Q: What does r2SCAN give for Tm3Mg5Pd8 [Pm-3m, cubic] (remark: 4f levels left out)?
A: The calculated band-gap energy is 0.0 eV.

Task: estimate the PBE result for YbMgAg [Pnma].
Answer: calculated band-gap energy 0.0 eV

Task: estimate the DD-r2SCANH with spin-orbit coupling result for TlPF6 [R-3m, rhombohedral].
Answer: energy by which the lowest direct gap exceeds the band gap with the DD-r2SCANH functional 0.10 eV

Task: estimate the r2SCAN+rVV10 result for Na5AgBi2 [I-42d, tetragonal].
Answer: V/N 25 A^3/atom

Task: estimate the r2SCAN result for Mo3S3Br [R-3, rhombohedral].
Answer: V/N 20 A^3/atom
Measurements on Mo3S3Br (R-3) find a volume of 19.46 Å³/atom (diffraction).

Q: What does r2SCAN0 give for LiPO3 [Aem2, orthorhombic]?
A: The total magnetic moment per atom is 0.0 μB per atom.

Q: What does r2SCAN+U+rVV10 give for RbCl [Pm-3m, cubic]?
A: The total magnetic moment per atom is 0.0 μB per atom.

Task: estimate the r2SCAN+U result for Ac2NiFeO6 [I4/m, tetragonal].
Answer: D_calc 8.97 g/cc, formation energy ΔE_cp relative to the most competing phases 5 meV/atom and D(E_F) 0.11 per eV per atom

Task: estimate the PBE result for A15 V3Co.
Answer: ΔH_f -0.2 eV per atom

Task: estimate the RPBE result for SmBi3 [Pm-3m, cubic] (compare: mixture) (remark: 4f levels left out).
Answer: volume calculated with the RPBE functional 31.79 A^3/atom and energy of formation E_f at the RPBE level -0.383 eV per atom

Q: What does r2SCAN give for SnBi2 [R3m]?
A: The calculated band-gap energy is 0.0 eV.

Q: What does HSE06 give for IrTeCl [C2/m, monoclinic]?
A: The calculated band-gap energy is 1.7 eV.